Computed values

Q: What does r²SCAN give for Rb3WO3F3 (space group R3) ([1-100]–[11-20] shear strain: +4.5%) (remark: without LO-TO splitting)?
A: The top zone-centre optical mode is 919 cm^-1.

Q: What does GGA-PBEsol give for HfCu2Zn (space group Fm-3m)?
A: The bulk modulus K is 146 GPa.

Experimentally, unstrained CdS (P63mc) has a band gap of 2.4 eV (295 K).
Task: estimate the HSE result for CdS (space group R3m) (+0.75% biaxial strain in the (0001) plane).
Answer: calculated band gap 2.14 eV

Q: What does PBEsol0 give for NaLiS (space group F-43m)?
A: The calculated band gap is 4.77 eV.

Q: What does PBEsol+D3(BJ) give for MgCu2GeTe4 (space group I-42m) (biaxially strained by +1.5% in the (001) plane)?
A: The atomic volume is 27.1 Å³ per atom.

Task: estimate the GGA-PBEsol result for AgAuZnCl4 (space group I-4).
Answer: m_e* 0.33 mₑ

In experiments on YAlO3 (Pnma), the refractive index is 1.96. In experiments on YAlO3 (orthorhombic distorted perovskite (Pbnm), Pnma), the electronic permittivity is 3.625 (single crystal, along b, 300 K, spectroscopic ellipsometry).
Task: estimate the r2SCAN+D3(BJ) result for YAlO3 (space group Imma).
Answer: lowest zone-centre optic mode frequency (negative when imaginary) 102.1 cm^-1, relative permittivity ε_r (electronic contribution, averaged over directions) 3.937 and isotropically averaged refractive index n(λ → ∞) 1.984

Task: estimate the GGA-PBEsol result for LaMn2AlGaC (space group P4mm).
Answer: E_form -0.36 eV atom⁻¹